{"formula": "ordered Si1.5Ge0.5C", "sg": "Imm2, No. 44", "case": "-3% biaxial strain in the (001) plane, other dimensions held", "xc": "GGA-PBE", "calculated band-gap energy [eV]": 0.00}
{"formula": "ordered Ge0.3Si0.7", "sg": "Imm2, No. 44", "case": "at 6 GPa", "xc": "DFT-LDA", "calculated band-gap energy [eV]": 0.29, "measured": "Ge0.3Si0.7 (alloy, amorphous): optical gap = 1.5 eV (film, hydrogenated (a-SiGe:H), Tauc plot)"}
{"formula": "Rb2Te", "sg": "P63/mmc, No. 194", "case": "at 3 GPa", "xc": "GGA-PBE", "calculated band-gap energy [eV]": 2.06, "measured": "Rb2Te (phase not stated) at ambient pressure: band gap = 3.3 eV"}
{"formula": "PbGa5P4", "sg": "R3m, No. 160", "xc": "r2SCAN+rVV10", "calculated band-gap energy [eV]": 0.00}
{"formula": "TaZrS3Te", "sg": "P3m1, No. 156", "case": "at 0.5 GPa", "xc": "GGA-PBE", "calculated band-gap energy [eV]": 0.00}
{"formula": "Ba2BiTaO6", "sg": "Fm-3m, No. 225", "case": "on the lattice of Pb2BiTaO6", "xc": "HSE06@PBE", "calculated band-gap energy [eV]": 3.63, "measured": "Ba2BiTaO6 (R-3): band gap = 3.2 eV (film, 40 nm, optical absorption)"}
{"formula": "CdZrCSe", "sg": "P3m1, No. 156", "xc": "HSE06@PBE", "calculated band-gap energy [eV]": 1.65}
{"formula": "ordered Ge1.5Si1.5N4", "sg": "Pm, No. 6", "xc": "GGA-PBEsol", "calculated band-gap energy [eV]": 3.15}
{"formula": "Hf3ZrCN3", "sg": "I4mm, No. 107", "xc": "GGA-PBEsol", "calculated band-gap energy [eV]": 0.00}
{"formula": "MoHfTe4", "sg": "P-6m2, No. 187", "case": "on the lattice of MoReTe4", "xc": "rev-vdW-DF2", "calculated band-gap energy [eV]": 0.00}
{"formula": "ordered In0.75Ga0.25Sb", "sg": "P3m1, No. 156", "case": "+1.5% biaxial strain in the (0001) plane", "xc": "TPSS", "calculated band-gap energy [eV]": 0.00}
{"formula": "P", "sg": "Cmce, No. 64", "case": "+2.4% biaxial strain in the (010) plane", "xc": "DFT-LDA", "calculated band-gap energy [eV]": 0.00, "measured": "unstrained P (black phosphorus, Cmce): band gap = 0.3 eV (direct)"}
{"formula": "YNbO4", "sg": "P-4m2", "xc": "HSE03", "calculated band-gap energy [eV]": 2.83, "measured": "YNbO4 (monoclinic fergusonite, C2/c): band gap = 4.55 eV (powder, UV-vis diffuse reflectance)"}
{"formula": "ordered MgS0.5Se0.5", "sg": "R-3m, No. 166", "xc": "HSE06@PBE", "calculated band-gap energy [eV]": 2.95}
{"formula": "LaLuAl2O6", "sg": "Imm2, No. 44", "xc": "GGA-PBE", "calculated band-gap energy [eV]": 4.50}
{"formula": "SrMn2P2", "sg": "P-3m1", "xc": "WC", "calculated band-gap energy [eV]": 0.00}
{"formula": "2H-CuAlO2", "case": "+2% biaxial strain in the (0001) plane", "xc": "PBE+D4+U", "calculated band-gap energy [eV]": 2.28}
{"formula": "TaNbAsP", "sg": "Imm2, No. 44", "case": "-1.2% biaxial strain in the (010) plane", "xc": "SCAN", "calculated band-gap energy [eV]": 0.00}
{"formula": "ordered CdSe0.5Te0.5", "sg": "C2, No. 5", "xc": "HSE06@PBE", "calculated band-gap energy [eV]": 1.19}
{"formula": "BaCaHf2O6", "sg": "P4/mmm, No. 123", "xc": "GGA-PBE", "calculated band-gap energy [eV]": 3.61}
{"formula": "La2FeAlO6", "sg": "Fm-3m", "case": "at 7.5 GPa", "xc": "r2SCAN meta-GGA", "calculated band-gap energy [eV]": 1.38}
{"formula": "pyrite-type PdSe2", "case": "+0.75% biaxial strain in the (110) plane", "xc": "TPSS", "calculated band-gap energy [eV]": 0.00, "measured": "unstrained PdSe2 (layered pentagonal, Pbca): band gap = 0.5 eV (optical transmission and reflection)"}
{"formula": "BiSbS3", "case": "two-dimensional (2D) nanosheet", "xc": "HSE06@PBE", "calculated band-gap energy [eV]": 1.40}
{"formula": "ordered BeSe0.75S0.25", "sg": "P-43m, No. 215", "case": "-1% biaxial strain in the (111) plane", "xc": "GW (G₀W₀@PBE)", "calculated band-gap energy [eV]": 3.61}